DFT results

Task: estimate the DFT-r2SCAN result for Ir substituting for Cu in Cu2Al3 (P-3m1) (1 in 12).
Answer: lattice parameter a 4.128 Å, lattice parameter c 4.967 Å, mean dopant-site bond length (CN = 11) 2.612 Å and per-atom volume change ΔV/V0 0.757 %

Q: What does DFT-HSE06 give for wolframite-type magnesium molybdate (P2/c)?
A: The lattice parameter a is 4.691 Å, the unit-cell edge length b is 5.699 Å, the lattice parameter c is 4.871 Å and the conventional-cell β is 89.84 °.

Task: estimate the DFT-PBEsol result for the Ga_In defect (site 4 of 6) in In6NP3As2 (Cm) (5.56% Ga-doped).
Answer: lattice parameter a 15.19 Å, unit-cell edge length b 4.060 Å, lattice parameter c 9.725 Å, mean dopant-site bond length (CN = 4) 2.289 Å and per-atom volume change ΔV/V0 -1.248 %

Q: What does DFT-r2SCAN give for antiperovskite Ba3SnO?
A: The lattice parameter a is 5.469 Å.
Measurements on Ba3SnO (Pm-3m) find a = 5.444 Å (single crystal, 295 K, single-crystal XRD).

Task: estimate the DFT-r2SCAN result for Cl substituting for S (site 5 of 5) in HgZn5S5Se (P3m1) (1 in 20).
Answer: lattice parameter a 3.904 Å, lattice parameter c 19.45 Å, mean dopant-site bond length (CN = 4) 2.582 Å and per-atom volume change ΔV/V0 1.488 %

Task: estimate the r²SCAN+D3(BJ) result for In7GaSe5S3 (Pm).
Answer: lattice parameter a 9.497 Å, unit-cell edge length b 3.927 Å, lattice parameter c 12.29 Å, theoretical density 5.091 g/cm3, average nearest-neighbor distance 2.542 Å and conventional-cell β 103.8 °

Q: What does DFT-r2SCAN give for intermetallic Ru3Ta3Ni2 (P4mm)?
A: The lattice parameter a is 3.870 Å, the lattice parameter c is 7.739 Å, the theoretical density is 13.80 g/cm3, the average nearest-neighbor distance is 2.641 Å and the mean Ta–neighbor distance (12 nearest neighbors) is 2.790 Å.

Q: What does DFT-r2SCAN give for intermetallic La5ZnPb3 (P63/mcm)?
A: The lattice parameter a is 9.824 Å, the lattice parameter c is 6.983 Å, the theoretical density is 7.861 g/cm3, the average nearest-neighbor distance is 3.274 Å and the mean Zn–neighbor distance (8 nearest neighbors) is 3.228 Å.

Q: What does DFT-r2SCAN give for the Te_N defect in 3R β-CuCNS (R3m) (sublattice concentration 1/13)?
A: The lattice parameter a is 3.793 Å, the lattice parameter c is 16.62 Å, the mean dopant–nearest-neighbour distance is 1.902 Å and the per-atom volume change ΔV/V0 is 1.754 %.

Task: estimate the DFT-r2SCAN result for the Fe_Ti defect in titanium(IV) oxide-II (Pbcn) (sublattice concentration 1/8).
Answer: lattice parameter a 4.537 Å, unit-cell edge length b 5.515 Å, lattice parameter c 4.870 Å, mean dopant-site bond length (CN = 6) 1.938 Å and per-atom volume change ΔV/V0 -0.644 %

Task: estimate the DFT-r2SCAN result for CuIrS2 (P21/m).
Answer: lattice parameter a 6.209 Å, unit-cell edge length b 3.587 Å, lattice parameter c 6.914 Å, theoretical density 7.229 g/cm3, average nearest-neighbor distance 2.201 Å and conventional-cell β 107.4 °

Task: estimate the DFT-HSE06 result for the As_Ge defect in scheelite-type hafnium germanate (12.5% As-doped).
Answer: lattice parameter a 4.868 Å, lattice parameter c 10.51 Å, mean dopant-site bond length (CN = 4) 1.841 Å and per-atom volume change ΔV/V0 0.686 %

Q: What does DFT-r2SCAN give for InB4N4P (R3m)?
A: The lattice parameter a is 2.876 Å and the lattice parameter c is 36.78 Å.

Task: estimate the DFT-r2SCAN result for Y5ZrSb6 (C2/m).
Answer: lattice parameter a 7.519 Å, unit-cell edge length b 13.01 Å and lattice parameter c 7.512 Å

Task: estimate the DFT-r2SCAN result for Bi substituting for Zr (8-fold site) in Mn5Si3-type Zr5Si3 (P63/mcm) (3.33% Bi).
Answer: lattice parameter a 8.023 Å, lattice parameter c 5.581 Å, mean dopant-site bond length (CN = 8) 2.918 Å and per-atom volume change ΔV/V0 0.853 %

Q: What does DFT-HSE06 give for a vanadium-for-Cr substitution in barium chromate(VI) (Pnma) (sublattice concentration 1/8)?
A: The lattice parameter a is 9.111 Å, the unit-cell edge length b is 5.624 Å, the lattice parameter c is 7.367 Å, the mean dopant-site bond length (CN = 4) is 1.704 Å and the per-atom volume change ΔV/V0 is 0.815 %.